crystal, space group, system, observed, theory, remark, result
CoAl3, Pm-3m, "Si substituting for Al, 1 in 24", -, revPBE, -, density of states within about 0.4 eV of the Fermi level 0.407 states/eV per atom
CdCr2Se4 spinel, -, -, "band gap 1.3 eV (spinel, 298 K, approximate)", PBE0, -, theoretical widest gap near the Fermi level 1.976 eV; theoretical gap between filled and empty levels 1.976 eV; largest spin moment on one atom 3.197 μB
Pb6SeTe5, P-3m1, "Sb substituting for Pb (site 3 of 3), 1 in 18", -, r2SCAN, -, substitution energy 1.8 eV
ordered Hf0.5Zr0.5Si, -, "film, in (010) orientation,, roughly 11 angstroms thick, using the ordered phase's crystallographic axes, outermost zirconium atoms replaced by niobium", -, r2SCAN, -, work function 4.3 eV
monoclinic BaIO2Sc, C2/c, "Se_I, 1/6 substitution", -, HSE03, -, theoretical widest gap near the Fermi level 2.350 eV; theoretical gap between filled and empty levels 0.990 eV; net spin moment of the cell 1 μB; largest spin moment on one atom 0.725 μB
zinc-blende ZnS, F-43m, "(110) surface, 9.5 Å film", -, Stillinger-Weber (force field), -, surface energy 1.2 J/m²
cubic AlN, Fm-3m, "In_Al, 1/16 substitution", -, PBEsol, -, lattice constant a 4.094 Å; mean distance from the doped site to its 6 nearest neighbours 2.159 Å; change in volume per atom 3.692 %
trigonal Al3CuNi, P3m1, "(11-20) surface, d_slab = 8.1 Å", -, PBEsol, -, density of states within about 0.2 eV of the Fermi level 0.326 states/eV per atom
cubic Sn3Y, Pm-3m, "(111) surface, d_slab = 13.3 Å", -, optB86b-vdW, doubtful, density of states within about 0.2 eV of the Fermi level 0.515 states/eV per atom
zinc-blende BeSe, F-43m, "Sb substituting for Se, 1 in 27", -, MACE-MPA-0 (machine-learned potential), -, substitution energy 3.2 eV
rhombohedral BiSbSe2Te, R3m, "freestanding sheet, layer count 1", -, LDA, -, electron affinity 5.0 eV
CsSbF6, R-3, "(11-20) surface, 7.6 Å film", -, r2SCAN, -, surface energy 0.1 J/m²
Cu2SeTe, Pmm2, "Ag substituting for Cu (8-fold site), 1 in 16", -, PBE+D3(BJ), -, lattice constant a 3.065 Å; lattice constant b 3.967 Å; lattice constant c 6.440 Å; mean distance from the doped site to its 8 nearest neighbours 2.722 Å; change in volume per atom 1.185 %
monoclinic Pt3S2Se4, C2/m, "freestanding sheet, N = 2 layers", -, PET-OMAD-S+D3(BJ) (machine-learned potential), -, cleavage energy 1.1 J/m²
cubic Li3Pb, Fm-3m, "neutral V_Li (next to 4 Li and 4 Pb), 32-atom supercell, Pb-rich conditions", -, LAK, doubtful: it includes the strain energy of another functional's geometry, formation energy 0.6 eV
AlAs, Imm2, "neutral As-on-Al antisite, under -1.6% of biaxial strain in the (110) plane, 32-atom cell, Al-rich", -, PBE, doubtful: it includes the strain energy of another functional's geometry, formation energy 3.3 eV
C, -, "B_C in a sheet, 1/32 substitution", -, PBEsol, "doubtful: the moment doesn't fit the electron count, so bands are partly filled on this k-mesh", net spin moment of the cell 0.556 μB; largest spin moment on one atom 0.015 μB
orthorhombic GeLi2O3, Cmc2_1, "Cl_O (4-fold site), 1/18 substitution", -, r2SCAN, -, lattice constant a 9.802 Å; lattice constant b 5.515 Å; lattice constant c 4.945 Å; mean distance from the doped site to its 4 nearest neighbours 2.315 Å; change in volume per atom 5.480 %
orthorhombic Ca2Ge, -, "(010) surface, d_slab = 9.6 Å", -, r2SCAN, -, mean distance to the nearest neighbour 2.946 Å; distance between the film's outermost nuclei 7.953 Å; shortest distance between two atoms 2.888 Å
orthorhombic Si4TaTi, F222, -, -, PBEsol, -, volume 14 Å³ per atom
tetragonal HfO8Ti2Zr, I-4, -, -, PBEsol, -, volume 11 Å³ per atom
α-Pt2Si, -, "neutral Si_Pt, periodic cell with 24 atoms", -, PBE, -, density of states within about 0.4 eV of the Fermi level 0.365 states/eV per atom
trigonal Al2Co, P-3m1, -, -, SevenNet-l3i5 (machine-learned potential), -, elastic constant C44 26.45 GPa; Poisson's ratio (Hill average) 0.393
MoSeS, C2/m, "sheet, 2 layers", -, optB86b-vdW, -, ionization energy 5.4 eV
MnP2S6Sn, -, freestanding sheet, -, r2SCAN, -, electron effective mass 1.48 electron masses
rhombohedral ordered Ga0.2Al0.8Sb, R3m, "neutral V_Ga, periodic cell with 40 atoms", "Ga0.2Al0.8Sb (alloy, F-43m): band gap 1.49 eV (300 K, cast ingot, p-type 8.6e17 to 2.8e18 cm-3, optical)", HSEsol, "doubtful: the moment doesn't fit the electron count, so bands are partly filled on this k-mesh", theoretical widest gap near the Fermi level 0.820 eV; theoretical gap between filled and empty levels 0.000 eV; net spin moment of the cell 1.25 μB; largest spin moment on one atom 0.149 μB
CdZnS2, P3m1, "(11-20) surface, 7.9 Å film", -, PET-OMAD-S (machine-learned potential), -, surface energy 0.4 J/m²
trigonal Co2Ni, P-3m1, "(0001) surface, d_slab = 6.0 Å", -, LDA, -, density of states within about 0.2 eV of the Fermi level 1.356 states/eV per atom; spin polarisation near the Fermi level -78.07 %; largest spin moment on one atom 1.728 μB
Re3S4Cl, P-1, -, -, LDA, doubtful: it includes the strain energy of another functional's geometry, formation energy -0.8 eV per atom
hexagonal ordered MgS0.25Se0.75, P-6m2, -, -, r2SCAN, -, volume 24 Å³ per atom
NbRu2Al, P4/mmm, -, NbRu2Al (Fm-3m): volume 14.43 Å³/atom (diffraction), LDA, -, volume 14 Å³ per atom
hexagonal MoN2Zr, P-6m2, "(11-20) surface, d_slab = 6.0 Å", -, PBEsol, -, surface energy 1.9 J/m²